RPBE predicts that Hf2N2S (P63/mmc) has a harmonic mean of the directional hole effective masses of 0.445 m0.

r²SCAN+rVV10 predicts that AlCu intermetallic (P63/mmc) has a D(E) averaged from about 0.2 eV below to about 0.2 eV above EF of 0.225 states/eV per atom and a mean Fermi velocity ⟨vF⟩ of 9.065 10⁵ m/s.

DFT-PBEsol gives rock-salt GeSe a V/N of 21.5 Å³ per atom. In experiments on GeSe (Pnma), the volume is 22.91 Å³/atom (diffraction).

hybrid DFT (HSE06) predicts that MnCl2 (Fm-3m) (remark: not the ground state) has a net magnetization of 1.67 μB/atom.